| formula | symmetry | system | observed | functional | result |
|---|---|---|---|---|---|
| La2Rh3Zn | R-3m | - | - | DFT-r2SCAN | atomic volume 18.9 Å³ per atom |
| Zr3Th2B10 | P6/mmm, No. 191 | - | - | phonons alone in r²SCAN, at 300 K | mean free path of conduction electrons at room temperature with the r2SCAN meta-GGA 36.1 nm |
| CuSr | P6_3/mmc, No. 194 | - | - | rev-vdW-DF2 | ρ 4.13 g cm⁻³; energy relative to competing phases -25 meV per atom; DOS(EF) 0.57 per eV per atom |
| InBa | Cmcm, No. 63 | - | - | DFT-PBEsol | λ × mean-squared phonon energy 20 meV²; logarithmic average phonon frequency ω_log 7.8 meV |
| LiAuAs2I8 | P2 | - | - | DFT-HSE06 | computed E_gap 2.47 eV |
| Hg2Mg2K | I4/mmm, No. 139 | - | - | DFT-PBE | ρ 5.56 g cm⁻³; energy relative to competing phases 50 meV per atom; E_coh per atom 1.02 eV per atom; DOS(EF) 0.53 per eV per atom |
| BiSrNaI2 | P4/nmm, No. 129 | - | - | r²SCAN, from the optical spectrum | plasma frequency of the conduction electrons 3.96 eV |
| Pb3AuBa | I4mm, No. 107 | - | - | DFT-r2SCAN | ω_max(Γ) without LO-TO splitting 120 cm-1; minimum optical vibrational frequency 28 cm-1; Ba vibrational wavenumber (in phase with its own images) 53 cm-1 |
| ThNiCH | Pmmm | - | - | DFT-PBEsol | magnetic moment 0.00 μ_B/atom |
| SnCs2H2Br4 | C2/m, No. 12 | element: Sn | - | DFT-r2SCAN | range of ¹¹⁹Sn Mössbauer isomer shifts across sites 0.00 mm/s; ¹¹⁹Sn quadrupole splitting 4.37 mm/s |
| LiAsTe2 | Cc, No. 9 | - | - | DFT-r2SCAN | ρ 5.02 g cm⁻³; energy relative to competing phases 24 meV per atom; E_coh per atom 2.67 eV per atom |
| BeLi6O4 | Pban, No. 50 | temperature: 300, bands: hse06, carriers: holes, doping: 19 | - | phonons at Γ and the response to a field (r²SCAN) | relative permittivity εr (static, AMSET input) 11.2; effective phonon energy for polar optical scattering 66 meV |
| Ta4N5 | I4/m, No. 87 | compare: mixture | - | BEEF-vdW against the same mixture | reaction energy for formation from competing phases with the BEEF-vdW functional 41 meV per atom |
| CdGeN2 | Pca21 | - | - | DFT-r2SCAN | ρ 6.76 g cm⁻³; energy relative to competing phases 6 meV per atom; E_coh per atom 3.73 eV per atom |
| MgInSn4 | Pmmm | - | - | DFT-r2SCAN | magnetic moment 0.00 μ_B/atom |
| OsMg2H6 | Fm-3m, No. 225 | - | - | DFT-HSE06 | computed smallest direct gap 4.66 eV |
| Bi3Ti3RbTe | R-3m, No. 166 | - | - | DFT-r2SCAN | ρ 7.30 g cm⁻³; E_coh per atom 3.46 eV per atom; DOS(EF) 0.416 per eV per atom |
| Li3MnCuAs2 | Pnma | - | - | DFT-HSE06 | computed E_gap 0.84 eV |
| AgLaSiS4 | Ama2, No. 40 | - | band gap = 2.62 eV (powder, diffuse reflectance) | DFT-HSE06 | computed smallest direct gap 2.64 eV |
| defect chalcopyrite zinc gallium telluride | - | - | - | r²SCAN+rVV10 | magnetic moment 0.00 μ_B/atom |
| Ta2ReTc | Fm-3m | - | - | DFT-PBEsol | ρph(300 K) along the highest-conductivity axis, with SOC 4.91 μΩ-cm; maximum-to-minimum directional resistivity ratio including the spin-orbit interaction 1; ρph(77 K) from Ziman's formula (SOC included) 0.63 μΩ-cm; temperature coefficient of the phonon-limited resistivity at room temperature with spin-orbit coupling 0.372 % per K; τ_Drude (300 K, SOC) 40.3 fs; Drude plasma frequency ωp from PBEsol with SOC 4.97 eV |
| Mo2NbSi6 | Fmmm, No. 69 | - | - | r²SCAN+rVV10 | ρ 6.10 g cm⁻³; energy relative to competing phases 51 meV per atom; E_coh per atom 5.76 eV per atom; DOS(EF) 0.30 per eV per atom |
| IrBe2Al | Fm-3m | - | - | DFT-PBE | magnetic moment 0.00 μ_B/atom |
| TaSn2GaO8 | P2, No. 3 | - | - | DFT-r2SCAN | average LO phonon energy 76 meV |